DFT results

crystal; space group; system; functional; remark; result; experiment
cubic rubidium cadmium fluoride; Pm-3m; -; PET-MAD-S 1.6 (machine-learned potential); -; formation energy -2.7 eV/atom; -
PbAg2AsI; P3m1; -; DFT (LDA); -; V/N 26 A^3/atom; -
SnGe3TeSe3; Pm; ε_biax = +1.6% in the (001) plane; DFT (LDA); -; V/N 25 A^3/atom; -
barium tin oxide (Ba3SnO4); -; nanosheet, uniaxial strain of -1% parallel to the shortest primitive vector; LAK; doubtful; ionization energy 3.7 eV; -
tiemannite (mercury selenide); -; -; DFT (PBEsol); -; "average nearest-neighbor distance 2.662 Å; lattice parameter a 6.147 Å; average of the 4 shortest interatomic distances from the Se site 2.662 Å"; a = 6.07 Å (zinc blende, 300 K)
AlPO4; I-4; +2% biaxial strain in the (001) plane; DFT (LDA); -; "mean electronic dielectric constant ε∞ 2.132; mean long-wavelength refractive index 1.460; optical anisotropy Δn (ne − no) -0.001"; "unstrained AlPO4 (P3221): electronic permittivity 2.32 (in the basal plane, optical value quoted from Weber's handbook); unstrained AlPO4 (berlinite, hexagonal, P3121): refractive index 1.529 (at 589 nm)"
intermetallic TaMo2; Fmmm; -; DFT (PBE); -; "density of states within about 0.2 eV of the Fermi energy 0.534 states/eV per atom; average band velocity magnitude at EF 7.288 10⁵ m/s"; -
rock-salt lithium chloride; Fm-3m; -; PBEsol+SOC; -; "modulus of rigidity (Hill average) 23.57 GPa; Young's modulus E in the Hill approximation 57.84 GPa; c11 63.63 GPa; c12 21.11 GPa; c44 25.25 GPa"; shear modulus 20.04 GPa (rock salt, 300 K, Hill average of single-crystal constants, ultrasonic pulse), Young's modulus 47.97 GPa (NaCl structure, polycrystal, 298 K, Voigt-Reuss-Hill average of single-crystal constants, from single-crystal elastic constants), C11 49.4 GPa (300 K), C12 23.1 GPa (single crystal, 300 K), C44 24.95 GPa (single crystal, 295 K)
GaB3P4; P-43m; -; MACE-MPA-0 (machine-learned potential); -; "Vickers hardness (empirical model) 9.457 GPa; longitudinal wave velocity of the polycrystalline aggregate 7.668 km s⁻¹; polycrystalline transverse sound velocity 4.239 km s⁻¹; θD from elastic constants 591.1 K"; -
cubic spinel zinc germanate; Fd-3m; -; DFT (PBE); -; formation energy -1.5 eV/atom; -
intermetallic Co3Pt2Pd2; I4/mmm; -; DFT (r2SCAN); -; "density of states within about 0.2 eV of the Fermi energy 0.944 states/eV per atom; spin polarisation in the vicinity of the Fermi level -59.77 %; highest spin magnetic moment among all atomic sites 2.064 Bohr magnetons"; -
famatinite Cu3SbS4; -; ε_biax = +3% in the (100) plane; AM05; -; "density of states within about 0.2 eV of the Fermi energy 0.272 states/eV per atom; strain energy per atom 8.332 meV atom⁻¹; average of the two in-plane principal stresses (tension taken as positive) 2.371 GPa"; -